First-principles data

- SnO2(001) surface (space group #62), 5.6 Å film: r2SCAN+D3(BJ) valence band maximum below the vacuum level 8.22 eV [experiment: SnO2 (rutile, P42/mnm): ionisation energy 8.5 eV]
- Rb2ZrBr6, (111) thin film, about 12 Å thick (on the ordered crystal's own axes): HISS valence band maximum below the vacuum level 7.53 eV
- Al2BP3, (100) thin film, about 7 Å thick (on the ordered crystal's own axes): DFT (LDA) valence band maximum below the vacuum level 5.72 eV
- InAl2B2As5(010) surface (space group #8), 5.6 Å film: DFT-HSE06 valence band maximum below the vacuum level 5.50 eV